Formula; Space group; System; Theory; Remark; Result; lab value
InGaS3; R3c, No. 161; neutral In vacancy defect, 30-atom host supercell; PBE; doubtful: the moment doesn't fit the electron count, so bands are partly filled on this k-mesh; "calculated widest gap near the Fermi level 0.335 eV; calculated gap between filled and empty levels 0.000 eV"; undoped InGaS3 (P61): band gap = 2.73 eV (imaging spectroscopic ellipsometry)
ordered Ge0.5Si0.5O2; Pmn21, No. 31; N at the O position (next to 1 Ge and 2 Si), x_N = 6.25%; HSE06@PBE; doubtful; calculated widest gap near the Fermi level 2.657 eV; -